r²SCAN run on YAu2(SO4)4 in C2/m, at 600 K finished: median mean free path of heat-carrying phonons = 5.8 nm, median heat-carrier speed = 2.3 km s⁻¹, κ-weighted median phonon relaxation time = 2.5 ps
r2SCAN+SOC run on CaAl2O(BO3)2 in R-3c, electron carriers finished: thermopower at 600 K for a doping level of 1e+18 cm⁻³ = -504 μV/K, thermopower at 600 K for a doping level of 1e+19 cm⁻³ = -308 μV/K, thermopower at 600 K for a doping level of 1e+20 cm⁻³ = -129 μV/K
HSE06+SOC run on potassium fluoroselenite in P21/m, hole carriers finished: thermopower at 900 K for a doping level of 1e+18 cm⁻³ = 810 μV/K, thermopower at 900 K for a doping level of 1e+19 cm⁻³ = 612 μV/K, thermopower at 900 K for a doping level of 1e+20 cm⁻³ = 414 μV/K, thermopower at 900 K for a doping level of 1e+21 cm⁻³ = 217 μV/K
r2SCAN+rVV10 run on moly disulfide in P-6m2 (remark: without LO-TO splitting) finished: ω_max(Γ) = 471 cm⁻¹; vs observed: MoS2 (P63/mmc): highest zone-centre phonon 470 cm⁻¹ (300 K, infrared reflectivity)
r²SCAN run on Sr2PtSnO6 in P21/c finished: RMS atomic displacement (Sn, a axis, 298 K) = 0.056 Å, √⟨u_b²⟩ of Sn at 298 K = 0.055 Å, r.m.s. amplitude of thermal vibration of Sn along the c-axis at T = 298 K = 0.057 Å, RMS atomic displacement (O, a axis, 298 K) = 0.084 Å, √⟨u_b²⟩ of O at 298 K = 0.094 Å, r.m.s. amplitude of thermal vibration of O along the c-axis at T = 298 K = 0.088 Å
r²SCAN run on phosphoric anhydride in Fdd2 (remark: without LO-TO splitting) finished: ω_max(Γ) = 1362 cm⁻¹
r²SCAN run on ω-zirconium, T/K = 600 finished: median group velocity of heat-carrying phonons along the direction of highest thermal conductivity = 2.3 km s⁻¹, κ-weighted median phonon lifetime for transport along the most conductive direction = 5.3 ps
r²SCAN run on ZnPtTeO6 in P42nm finished: maximum phonon wavenumber = 788 cm⁻¹, zone-center wavenumber ν_LO of the highest longitudinal mode = 774 cm⁻¹, phonon band center = 390 cm⁻¹, θ_D (from mean phonon frequency) = 747 K, maximum phonon gap width Δω_max = 111 cm⁻¹, zero-point energy = 72.5 meV atom⁻¹
PBEsol+U run on Y2Mo2O7 in I41/a finished: frequency ω of the strongest infrared-active mode = 382 cm⁻¹, maximum IR mode intensity = 2816 km/mol, total integrated IR intensity = 12956 km/mol, highest longitudinal-optic (LO) polar mode frequency = 687 cm⁻¹
r²SCAN run on FeRh2Se4 in C2/m, T/K = 600 finished: ω at 50% κ_ph accumulation = 57 cm⁻¹, ω at 90% κ_ph accumulation = 126 cm⁻¹
r2SCAN+rVV10 run on YIn3Se4 in R-3m (remark: without LO-TO splitting) finished: ω_max(Γ) = 219 cm⁻¹
r2SCAN+SOC run on CdZnSn2As4 in I-4, hole carriers (remark: The undoped crystal's own electrons and holes change the coefficient by 10 μV/K or more up to 10¹⁸ per cm³ at 300 K, up to 10¹⁹ at 600 K and up to 10²⁰ at 900 K, and the second set's often at heavier doping and lower temperature too. Those values, of which some even have their sign reversed, hang on the gap, and on giving electrons and holes the same relaxation time. r2SCAN usually makes a gap too narrow. HSE06 gives these bands a gap of 0.45 eV) finished: thermopower at room temperature for a doping level of 1e+18 cm⁻³ = 166 μV/K, thermopower at room temperature for a doping level of 1e+19 cm⁻³ = 248 μV/K, thermopower at room temperature for a doping level of 1e+20 cm⁻³ = 104 μV/K, thermopower at room temperature for a doping level of 1e+21 cm⁻³ = 41 μV/K
r²SCAN run on niobium monoarsenide in P-6m2 finished: phonon cutoff energy = 36 meV
r²SCAN run on SrCaZnAsP in Cmc21 (remark: signs depend on the cell's orientation) finished: piezoelectric modulus e15 = 0.17 C/m2, piezoelectric modulus e24 = 0.38 C/m2, piezoelectric modulus e31 = 0.16 C/m2, piezoelectric modulus e32 = 0.72 C/m2, piezoelectric modulus e33 = -1.10 C/m2
r²SCAN run on ScNbCo2Sb2 in Pmn21 finished: C11 = 253 GPa, C12 = 101 GPa, C13 = 74.1 GPa, C22 = 248 GPa, C23 = 74.4 GPa, C33 = 281 GPa
HSE06+SOC run on Ba(BrO3)2·H2O in C2/c, electron carriers finished: thermopower at 600 K for a doping level of 1e+18 cm⁻³ = -707 μV/K, thermopower at 600 K for a doping level of 1e+19 cm⁻³ = -509 μV/K, thermopower at 600 K for a doping level of 1e+20 cm⁻³ = -312 μV/K, thermopower at 600 K for a doping level of 1e+21 cm⁻³ = -123 μV/K
r2SCAN+U and HSE06 run on SnVF4 in C2/c (remark: has imaginary modes) finished: electronic dielectric constant = 2.98, index of refraction = 1.73, birefringence = 0.071, reflectance in the transparent region below the gap = 0.071, electronic polarisability = 8.32 Å³ per formula unit, highest longitudinal-optic (LO) polar mode frequency = 502 cm⁻¹
r2SCAN+SOC run on PdSiSe3 in C2/m, electron carriers (remark: The undoped crystal's own electrons and holes change the coefficient by 10 μV/K or more up to 10¹⁸ per cm³ at 900 K, and the second set's often at heavier doping and lower temperature too. Those values hang on the gap, and on giving electrons and holes the same relaxation time. r2SCAN usually makes a gap too narrow. HSE06 gives these bands a gap of 1.82 eV) finished: maximum PF/τ at room temperature = 7.1 ×10¹⁰ W/(m K² s), maximum PF/τ at 600 K = 22 ×10¹⁰ W/(m K² s), maximum PF/τ at 900 K = 38 ×10¹⁰ W/(m K² s)
r²SCAN run on Mg4NF5 in C2/m finished: vibrational free energy at 50 K = 61 meV atom⁻¹, vibrational free energy at 100 K = 60 meV atom⁻¹, vibrational free energy at 200 K = 52 meV atom⁻¹, vibrational free energy at 298 K = 36 meV atom⁻¹, vibrational free energy at 600 K = -49 meV atom⁻¹, vibrational free energy at 1000 K = -219 meV atom⁻¹
r2SCAN+rVV10 run on Cs2LiInCl6 in R-3m finished: average self-force constant of Cs = 27 N/m, average self-force constant of Li = 22 N/m, average self-force constant of In = 174 N/m, average self-force constant of Cl = 58 N/m
r2SCAN+SOC run on L12 ZrPt3 in Pm-3m (remark: The undoped crystal's own electrons and holes change the coefficient by 10 μV/K or more up to 10²⁰ per cm³ at 300 K, up to 10²⁰ at 600 K and up to 10²⁰ at 900 K, and the second set's often at heavier doping and lower temperature too. Those values, of which some even have their sign reversed, hang on the overlap, and on giving electrons and holes the same relaxation time. HSE06 gives these bands no gap) finished: S_undoped(300 K) with DOS scattering = 60 μV/K, S_undoped(600 K) with DOS scattering = 80 μV/K, S_undoped(900 K) with DOS scattering = 82 μV/K
r2SCAN+rVV10 run on BaRuCl6 in C2/c, T/K = 300 finished: ω at 50% κ_ph accumulation = 26 cm⁻¹, ω at 90% κ_ph accumulation = 56 cm⁻¹
r²SCAN run on Lu4Zr3O12 in P1, at 300 K finished: phonon thermal conductivity along the a axis = 3.4 W/m-K, b-axis lattice thermal conductivity = 3.1 W/m-K, lattice thermal conductivity along [001] = 2.9 W/m-K
r²SCAN run on pyrite-type osmium ditelluride finished: average phonon frequency of the Os atoms = 148 cm⁻¹, average phonon frequency of the Te atoms = 163 cm⁻¹
r2SCAN+SOC run on Ba3Y2O6 in I4/mmm, electron carriers finished: thermopower at 600 K for a doping level of 1e+18 cm⁻³ = -617 μV/K, thermopower at 600 K for a doping level of 1e+19 cm⁻³ = -419 μV/K, thermopower at 600 K for a doping level of 1e+20 cm⁻³ = -221 μV/K, thermopower at 600 K for a doping level of 1e+21 cm⁻³ = -50 μV/K
r2SCAN and HSE06 run on K2Cu3Ge5O14 in P-1 finished: frequency ω of the strongest infrared-active mode = 758 cm⁻¹, maximum IR mode intensity = 1816 km/mol, total integrated IR intensity = 12986 km/mol, highest longitudinal-optic (LO) polar mode frequency = 927 cm⁻¹
r2SCAN+SOC run on SrMg2CrN4 in Pmn21 finished: Seebeck coefficient at zero doping and T = 900 K = 195 μV/K
r²SCAN run on strontium chloride hydroxide in P63mc finished: max. EO coefficient r_ij = 2.80 pm/V, maximum n³r = 11.7 pm/V, maximum n³r/ε with ε along the applied field = 2.12 pm/V
r²SCAN run on RbAu(IO3)4 in C2, T/K = 300 finished: 3rd-order/2nd-order force ratio in percent for thermal displacements with classical statistics = 16, four-phonon share of heat-carrying phonon scattering in per cent = 14, percentage of κ_lat carried by phonon coherences = 23
r²SCAN run on NbPt2 in Immm finished: resistivity ρ at 300 K = 12 μΩ cm
r²SCAN run on AlPSeS3 in P1 finished: vibrational free energy at 50 K = 49 meV atom⁻¹, vibrational free energy at 100 K = 46 meV atom⁻¹, vibrational free energy at 200 K = 32 meV atom⁻¹, vibrational free energy at 298 K = 9 meV atom⁻¹, vibrational free energy at 600 K = -102 meV atom⁻¹, vibrational free energy at 1000 K = -305 meV atom⁻¹
r2SCAN+U run on MnAl2O4 in Imma, at 600 K finished: lattice thermal conductivity = 7.1 W/m-K, κ_lat without phonon-isotope scattering = 7.1 W/m-K, phonon thermal conductivity for a grain size of 100 nm = 5.3 W/m-K, lattice thermal diffusivity (D_lat) = 1.9 mm²/s, C_V = 3.81 MJ/(m³ K), heat-capacity-weighted anharmonic linewidth (% of frequency) = 3.3